First-principles data

1. rock-salt ZrN: PBEsol atomic volume 11.8 Å³/atom [experimental value: volume 11.99 Å³/atom (diffraction)]
2. TiSiO4 (No. 3), under uniaxial strain of +3% in the [001] direction: PBEsol wavenumber of the lowest-lying optical phonon at the Brillouin zone centre (negative if imaginary) 33.99 cm^-1
3. Ba2CoWO6 (Fm-3m), -1.5% biaxial strain in the (001) plane: PET-OMat-S (machine-learned potential) strain energy 2.745 meV/atom, average in-plane normal stress (+ tensile, − compressive) -2.200 GPa
4. orthorhombic NiGe: PBEsol DOS within ~0.4 eV of EF 0.342 states/eV per atom
5. SiO2 (No. 5), pressure: 10 GPa: PET-OMat-S+D3(BJ) (machine-learned potential) atomic volume 12.7 Å³/atom [experimental value: SiO2 (P3221) at ambient pressure: volume 12.56 Å³/atom (298 K, diffraction)]
6. YGaAlN3 (No. 8), ordered Cm structure with 29% unlike-atom pairs: PET-MAD-S 1.6 (machine-learned potential) E_f -1.35 eV/atom
7. MoP (P63/mmc), -3% uniaxial strain along [1-100]: PBEsol average transverse strain 0.790 %
8. Ag2CuIn (No. 156): PBE DOS within ~0.2 eV of EF 0.294 states/eV per atom, average vF 10.34 10⁵ m/s